Computed values

Crystal & Symmetry & Case & expt. & Functional & Result \\
\hline
Ba$_{3}$ZnNb$_{32}$O$_{56}$ & No. 6 & - & - & r²SCAN & energy of formation -2.71 eV per atom \\
lithium perrhenate (LiReO$_{4}$) & No. 2 & - & - & HSE & computed least direct gap 5.74 eV \\
arsenic telluride (As$_{2}$Te$_{3}$) & No. 14 & - & - & a fit to the RPA's screening (on r2SCAN's bands) & inverse range of the screening 1.17 Å⁻¹ \\
IrP$_{2}$O$_{6}$ & No. 15 & - & - & r2SCAN+rVV10 & net moment 0.00 μB per atom \\
Tl$_{2}$Mo$_{3}$O$_{12}$ & No. 148 & (01-12)-oriented surface, on: cation & - & r2SCAN+U & adsorption energy of H2O on a metal or metalloid ion -1.10 eV; adsorption energy of NH3 on a metal or metalloid ion -1.47 eV; adsorption energy of H2O on a metal or metalloid ion less that of NH3 0.37 eV \\
Y$_{3}$SbTe$_{6}$ & No. 12 & - & - & r2SCAN+rVV10 & energy of formation -1.23 eV per atom \\
CaSnF$_{6}$ & No. 148 & - & - & r²SCAN & mean electron mass 0.79 electron masses \\
KCa$_{4}$P$_{2}$I$_{3}$ & No. 166 & - & - & r²SCAN & net moment 0.00 μB per atom \\
ZnAlSbTe & No. 31 & - & - & r²SCAN & computed least direct gap 1.81 eV \\
Li$_{2}$TlCa$_{4}$InO$_{8}$ & No. 107 & - & - & r2SCAN+rVV10 & volume 12.6 Å³ per atom \\
titanium monoantimonide (TiSb) & No. 198 & - & TiSb (P63/mmc): volume = 22.91 Å³/atom (diffraction) & r²SCAN & volume 19.6 Å³ per atom \\
TcSi$_{2}$ & No. 139 & - & - & r²SCAN & energy of formation -0.35 eV per atom \\